{"compound": "Ge2SeTe", "space_group": "Pmn2_1", "method": "GW (G0W0@r²SCAN)", "calculated Eg^dir [eV]": 1.101}
{"compound": "C6H8Al2O4", "space_group": "P-1", "system": "at 4.5 GPa", "method": "HSE06+D3(BJ)", "calculated Eg^dir [eV]": 4.164}
{"compound": "intermetallic RbPbBi", "space_group": "P6_3mc", "system": "under biaxial strain of +2% in the (11-20) plane", "method": "GW (G0W0@HSE06)", "calculated Eg^dir [eV]": 0.623}
{"compound": "Pb4SnS5", "space_group": "R-3m", "method": "GW (G0W0@r²SCAN)", "calculated Eg^dir [eV]": 0.435}
{"compound": "In3GaAl2As5P", "space_group": "Cm", "method": "PBEsol0", "calculated Eg^dir [eV]": 1.828, "50th-percentile optical transition energy [eV]": 5.143}
{"compound": "AgScS2O8", "space_group": "C2/m", "method": "r²SCAN0", "calculated Eg^dir [eV]": 6.298, "50th-percentile optical transition energy [eV]": 14.30}
{"compound": "CaGeAs2O8", "space_group": "C2/m", "method": "LC-ωPBE", "calculated Eg^dir [eV]": 10.48}
{"compound": "scandium zinc aluminum oxide (ScZn3AlO6)", "space_group": "R3m", "system": "(11-20) in-plane biaxial strain of -2.25%, no out-of-plane cell relaxation", "method": "HSE", "calculated Eg^dir [eV]": 4.012, "energy relative to the unstrained structure [meV per atom]": 15.33, "mean in-plane stress σ∥ (positive = tensile) [GPa]": -9.703}
{"compound": "C10H16N2O2", "space_group": "P-1", "system": "at 1.5 GPa", "method": "HISS", "calculated Eg^dir [eV]": 4.475}
{"compound": "CuAgCdGeSe2Te2", "space_group": "P1", "system": "under uniaxial strain of -2% in the [010] direction", "method": "HSE", "calculated Eg^dir [eV]": 0.688}
{"compound": "germanium diselenide (GeSe2)", "space_group": "Fdd2", "method": "revM06", "calculated Eg^dir [eV]": 4.259, "measured": "GeSe2 (P21/c): band gap = 2.74 eV (at an unstated temperature)"}
{"compound": "Mg14Si5O24", "space_group": "Pbam", "system": "+1% biaxial strain in the (001) plane", "method": "r²SCAN", "calculated Eg^dir [eV]": 5.621}
{"compound": "aluminium oxychloride (AlOCl)", "system": "free-standing 2D crystal", "method": "BLYP", "calculated Eg^dir [eV]": 6.219}
{"compound": "CH3Cl3Sn", "space_group": "Pnma", "system": "at 4 GPa", "method": "DSH", "calculated Eg^dir [eV]": 6.368}
{"compound": "InGaAl8As4P6", "space_group": "Pm", "method": "WC", "calculated Eg^dir [eV]": 1.274}
{"compound": "GeHfO3", "space_group": "Pm-3m", "method": "HSEsol", "calculated Eg^dir [eV]": 2.840, "50th-percentile optical transition energy [eV]": 5.678}